First-principles data

RhCu2In (No. 123) / MACE-MPA-0 (machine-learned potential) / volume 15 Å³/atom
MgB2GeO6 (No. 148) / GGA-PBEsol / elastic Debye temperature 795.1 K
BaMgAg2Te2F2 (No. 99) / GGA-PBEsol (remark: doubtful: the gap is so narrow that the bands may be inverted) / hole mass (harmonic mean over directions) 0.552 m_e
ScZn2GaAl (No. 44), constrained to the LaZn2GaAl lattice / GGA-PBEsol / lowest optical phonon at the zone centre (negative if imaginary) 46.20 cm⁻¹
La3ZnIn2 (No. 123) / r²SCAN / lattice constant a 3.834 Å / lattice constant c 12.02 Å / density 6.687 g/cm³ / mean distance to the nearest neighbour 3.340 Å / shortest distance from Zn to its first shell of neighbours 3.246 Å / longest distance from Zn to its first shell of neighbours 3.246 Å
NiAs-type niobium(II) sulfide / HSE06 (remark: without LO-TO splitting) / highest zone-center phonon 397 cm-1
Pb3CdTe4 (Cmmm) / GFN1-xTB (tight binding) / volume 30 Å³/atom
SrGeF (No. 166) / GGA-PBEsol (remark: without LO-TO splitting) / highest zone-center phonon 273 cm-1
Li3PS4 (lithium tetrathiophosphate) (No. 217) / SOGGA11-X / computed smallest direct gap 4.953 eV
Sc6Bi3TeSe2 (No. 12) / HSE06 (remark: without LO-TO splitting) / highest zone-center phonon 228 cm-1
Ti2TaAl5 (I4/mmm) / EAM (force field) / volume 17 Å³/atom
TiBr2 (titanium(II) bromide) (No. 160) / PET-OMat-S+D3(BJ) (machine-learned potential) (remark: without LO-TO splitting) / highest zone-center phonon 319 cm-1
Ag2AuAsSe4 (No. 82) / SevenNet-0 (machine-learned potential) (remark: without LO-TO splitting) / highest zone-center phonon 198 cm-1
Ba2LaHfO6 (C2/m) / HSEsol (remark: doubtful: a missing or small moment may come from starting with too little spin, or none) / computed band gap 0.0 eV
Ca4N2HCl (No. 166) / GGA-PBEsol / bulk modulus 59 GPa
MgIn3 (No. 221) / HISS+SOC (remark: doubtful) / mean Fermi velocity 14.69 10⁵ m/s
Ga5AlP2As4 (No. 146), +3.6% [1-100] uniaxial strain / DD-r2SCANH / computed band gap 1.4 eV
MnFe2Ga3 (No. 65) / GGA-PBEsol / formation energy -0.1 eV/atom
magnesium metasilicate post-perovskite (No. 63), -1% [010] uniaxial strain / r2SCAN+D4 / lowest optical phonon at the zone centre (negative if imaginary) 220.3 cm⁻¹ / mean electronic relative permittivity 3.175 / long-wavelength refractive index (mean over directions) 1.782 [expt.: unstrained MgSiO3 (Pbca): electronic permittivity = 2.69 (along b, 60 K, polarised infrared reflectance); unstrained MgSiO3 (clinoenstatite): refractive index = 1.66 (at 589 nm, single listed index)]
HfZr2TiN2 (No. 6) / GGA-PBEsol / longitudinal speed of sound in a polycrystal 6.351 km/s / transverse speed of sound in a polycrystal 3.518 km/s / elastic Debye temperature 476.9 K
L12 CrPt3 (Pm-3m), +1.5% biaxial strain in the (110) plane / v2-sregTM / computed band gap 0.0 eV
VNO (No. 109), constrained to the NbNO lattice / HSE06 / computed band gap 1.5 eV
LaCr2Si2C (No. 123), +1% strain along the [001] axis, no transverse cell relaxation / r²SCAN / lowest optical phonon at the zone centre (negative if imaginary) 158.9 cm⁻¹
Sr3Ca3SnS8 (No. 166), +3% [11-20] uniaxial strain / r²SCAN / lattice constant a 8.192 Å / lattice constant c 20.33 Å / density 3.141 g/cm³ / mean distance to the nearest neighbour 2.765 Å / shortest distance from S to its first shell of neighbours 2.610 Å / longest distance from S to its first shell of neighbours 3.009 Å
Bi2STeCl2 (No. 156) / HSE06+D3 / lattice constant a 4.135 Å / lattice constant c 12.63 Å / density 5.757 g/cm³ / mean distance to the nearest neighbour 2.871 Å / shortest distance from S to its first shell of neighbours 2.728 Å / longest distance from S to its first shell of neighbours 2.728 Å
MgCu2SiTe3Se (No. 8) / PET-OMat-S (machine-learned potential) / volume 27 Å³/atom
HfZrAg2 (No. 99) / HSE06 / bulk modulus 116 GPa
RuCoNiAl3 (No. 99), (110) in-plane biaxial strain of +2% / GGA-PBEsol / volume 12 Å³/atom
SrMoSe4 (No. 88) / r²SCAN / volume 30 Å³/atom
Hf2Sn2O (P4/mmm) / MACE-MPA-0 (machine-learned potential) (remark: without LO-TO splitting) / highest zone-center phonon 440 cm-1
SrCaCdI6 (P312) / LDA / bulk modulus 15 GPa
BiSbAs2 (R3m), +1% uniaxial strain along [1-100] / PBEsol+D3 / density of states within about 0.2 eV of the Fermi level 0.229 states/eV per atom / mean Fermi velocity 5.705 10⁵ m/s / energy relative to the unstrained cell 0.527 meV/atom / uniaxial stress, positive in tension 0.678 GPa